With PET-OMat-S (machine-learned potential), we obtain for Nb$_7$Ge (niobium germanide) [Pm$\bar{3}$, No. 200] a formation energy of -0.11 eV/atom.
Calculations on orthorhombic BaSi$_2$ (-3% uniaxial strain along [010], other dimensions held) with CAM-B3LYP yield a computed band gap of 4.13 eV. In experiments on unstrained BaSi2 (Pnma), the band gap is 1.3 eV.
Calculations on Br$_3$ClCs$_2$I$_2$Pb [Fmm2, No. 42] with PET-OMat-S (machine-learned potential) yield a highest zone-centre vibration of the computed cell of 208.8 cm⁻¹.
Calculations on AlN$_4$PZn$_2$ [I$\bar{4}$, No. 82] with DFT (PBEsol) yield a formation energy of -0.80 eV/atom.
Calculations on intermetallic MgRuPdIn [F$\bar{4}$3m, No. 216] (-2.4% biaxial strain in the (111) plane) with r2SCAN-L yield a computed band gap of 0.00 eV.
Calculations on Cs$_2$F$_2$H$_4$KNa$_3$ [C2, No. 5] with r2SCAN meta-GGA yield a density of 2.844 g/cm³, a mean distance to the nearest neighbour of 2.440 Å, a lattice constant a of 6.281 Å, a lattice constant b of 12.47 Å, a lattice constant c of 6.288 Å and a β of the conventional cell of 99.43 °.
Calculations on AgCd2Ga [R3m] with DFT-LDA yield a formation energy of 0.02 eV/atom.
With SCAN, we obtain for In$_2$Ga$_3$N$_5$ (indium gallium nitride) [I$\bar{4}$m2, No. 119] (at 2 GPa) a computed band gap of 0.79 eV. Experiment gives In2Ga3N5 (alloy, P63mc) a band gap of 2.05 eV (film, optical transmission).